formula	space group	case	functional	volume [Å³ per atom]	measured
LuO$_4$Sb	I4$_1$/a	-	BEEF-vdW	13	-
β1-Cu3Al	Fm-3m	+0.75% biaxial strain in the (110) plane	SevenNet-0 (machine-learned potential)	12	-
FeNiTi2O6	R3	-	SevenNet-0 (machine-learned potential)	11	-
Ac$_2$ClNO	P3m1	-	r²SCAN	23	-
Bi$_2$GeSb$_2$Te$_7$	P$\bar{3}$m1	-	rVV10	34	-
Rb2UO4	Cmmm	-	r²SCAN	24	-
Mg5Hg2Se7	R3m	-	HSE	27	-
MgNZr$_3$	Pm$\bar{3}$m	-	SCAN	18	-
CsNSi	P4/nmm	-	HSE	35	-
Mo3Co3Ni2	Pmm2	-	SevenNet-l3i5 (machine-learned potential)	13	-
SSb$_8$Se$_5$Te$_6$	Cm	+3% uniaxial strain along [100]	MACE-MPA-0+D3(BJ) (machine-learned potential)	29	-
C$_{10}$H$_{10}$Br$_4$N$_2$Zn	P2$_1$/c	-	HSE06+D3(BJ)	14	-
IrCoIn2	P4/mmm	-	r²SCAN	16	-
SC16 gallium(III) arsenide	Pa$\bar{3}$	-1.5% uniaxial strain along [111]	r²SCAN	21	unstrained GaAs (F-43m): volume 22.59 Å³/atom (diffraction)
AuPt$_2$Te$_6$	P$\bar{3}$1m	-	HSE	25	-
Br$_6$SbSnTl	P312	-	PET-OMAD-S (machine-learned potential)	37	-